DFT results

- Ga2Ge2O7 [C2/m, no. 12]: r2SCAN+D3(BJ) computed Eg^dir 3.495 eV
- Pb7SnTe8 [P4/mmm, no. 123]: DFT (PBEsol) computed Eg^dir 0.253 eV
- NaTl3Br4 [Cmmm]: DFT-LDA computed Eg^dir 1.889 eV
- K2Mg2AsSb [P4mm, no. 99]: DD-r2SCANH computed Eg^dir 2.211 eV
- Cu2CdTiS2Se2 [C2, no. 5]: HISS+SOC computed Eg^dir 2.224 eV, mh* (harmonic average over directions) 0.801 m_e
- rock-salt YN [Fm-3m, no. 225], uniaxially strained by -3% along [001]: GW (G₀W₀@HSE06) computed Eg^dir 1.476 eV [observed: unstrained YN (Fm-3m): smallest direct gap = 1.45 eV (powder, optical absorption edge)]
- Li2TlAsBr6 [R-3]: HSE06 hybrid DFT computed Eg^dir 3.276 eV
- Sr2HfO4 [Pbam, no. 55]: evGW0@r2SCAN computed Eg^dir 5.324 eV
- BeCd3Se2Te2 [Cmm2, no. 35]: GLLB-SC computed Eg^dir 1.777 eV
- RhGaBr6 [C2, no. 5]: r2SCAN+D3(BJ) computed Eg^dir 1.909 eV
- InGaBAlP4 [Pm], -3.6% uniaxial strain along [001]: r2SCAN meta-GGA computed Eg^dir 0.808 eV
- Mg2CdZnSe4 [I-42m, no. 121], fixed Mg2CdZnS4 cell: LC-ωPBE computed Eg^dir 7.990 eV
- AgScSe2 [R-3m, no. 166]: TASK computed Eg^dir 2.342 eV
- Li3N [Pm-3m, no. 221], uniaxially strained by +2% along [001]: DD-r2SCANH computed Eg^dir 3.077 eV
- In2GaAlP4 [R3m, no. 160]: HSE06 hybrid DFT computed Eg^dir 1.779 eV
- TlYS2 [R3m, no. 160], fixed CsYS2 cell: rSCAN computed Eg^dir 2.931 eV